{"formula": "BeFe2O4", "sg": "Pnma, No. 62", "xc": "r2SCAN+U", "V/N [Å³/atom]": 9.4}
{"formula": "Sc6Ru5Ag", "sg": "Immm, No. 71", "xc": "DFT-r2SCAN", "V/N [Å³/atom]": 16.7}
{"formula": "Li2Mn3O7", "sg": "P-1, No. 2", "xc": "DFT-r2SCAN", "V/N [Å³/atom]": 9.8}
{"formula": "InSiTe3", "sg": "P-31m, No. 162", "xc": "HSE06+D3", "V/N [Å³/atom]": 29.1}
{"formula": "Li2CuSn", "sg": "F-43m", "xc": "DFT-r2SCAN", "V/N [Å³/atom]": 15.3, "measured": "volume 15.49 Å³/atom (diffraction)"}
{"formula": "CuHg2GaSe4", "sg": "I-4, No. 82", "xc": "r2SCAN+rVV10", "V/N [Å³/atom]": 25.0}
{"formula": "Pb2Ti3O8", "sg": "P21/m, No. 11", "case": "non-spin-polarized", "xc": "r2SCANh", "V/N [Å³/atom]": 14.1}
{"formula": "6H-perovskite Ba3FeRu2O9", "xc": "DFT-r2SCAN", "V/N [Å³/atom]": 13.4}